Simulation summary

DFT (PBEsol) run on rhombohedral BFO (space group R3c), (0001)-plane biaxial strain: +2.4% finished: volume = 12 Å³/atom [experiment: unstrained BiFeO3 (R3c): volume 12.48 Å³/atom (diffraction)]
PET-OMat-S (machine-learned potential) run on ordered HgSe0.5Te0.5 (space group P-4m2) finished: volume = 34 Å³/atom
r2SCAN meta-GGA run on ordered IrGe0.4Si0.6 (space group P4/mmm) finished: volume = 14 Å³/atom
DFT (PBE) run on Cd4SSe2Te (space group P3m1), -1% biaxial strain in the (0001) plane finished: volume = 30 Å³/atom
RPBE run on bilayer Ruddlesden-Popper Mo2Sr3O7, (001)-plane biaxial strain: -1% finished: volume = 14 Å³/atom
DFT (PBE) run on ordered Cd0.5Zn0.5O (space group P-4m2), uniaxial strain ∥ [100]: -1.5% finished: volume = 14 Å³/atom
DFT (PBEsol) run on ordered Sn0.1Si0.4Ge0.5 (space group I-4m2), uniaxial strain ∥ [001]: +1% finished: volume = 23 Å³/atom
rev-vdW-DF2 run on PdPtSe4 (space group P2_1/c), (001)-plane biaxial strain: +2% finished: volume = 22 Å³/atom
PBE+D3(BJ) run on MoReSe4 (space group P-6m2), at 6 GPa finished: volume = 18 Å³/atom
DFT (PBEsol) run on Al4Ni3Cu (space group P4/mmm) finished: volume = 12 Å³/atom
rigid-ion Morse (force field) run on ZnMg2O3 (space group I4/mmm), (001)-plane biaxial strain: -0.75% finished: volume = 9 Å³/atom
optB88-vdW run on WSiC2 (space group R3m) finished: volume = 12 Å³/atom